DFT results

monoclinic Pd4Te3SeI8 in Cm was studied in HSE06+D3(BJ), where its theoretical electronic band gap equals 0.27 eV. orthorhombic CuPtNi2Al2 in Amm2 (ε_[001] = +0.8%, uniaxial) was studied in HSE06 hybrid DFT, where its theoretical electronic band gap equals 0.00 eV. CaTiPb2O6 in F-43m was studied in revPBE0, where its theoretical electronic band gap equals 4.32 eV. monoclinic SnHfO4 in Cc was studied in PBE0@PBE, where its theoretical electronic band gap equals 6.35 eV. orthorhombic Hf2Zr4MnSn2 in Amm2 was studied in HSE06 hybrid DFT, where its theoretical electronic band gap equals 0.00 eV. trigonal beryllium sulfide in P-3m1 was studied in HSE06+D3, where its theoretical electronic band gap equals 4.65 eV. When BeS (F-43m) is measured, the band gap is 5.5 eV. low cristobalite (silica) was studied in HSE06 hybrid DFT, where its theoretical electronic band gap equals 7.40 eV. In the lab, SiO2 (amorphous, fused silica) shows a band gap of 9.0 eV (298 K). gold (+1.5% (111) biaxial strain, out-of-plane dimension fixed) was studied in HSEsol, where its theoretical electronic band gap equals 0.00 eV. In the lab, unstrained Au (Fm-3m) shows a band gap of 0 eV (a metal, no gap).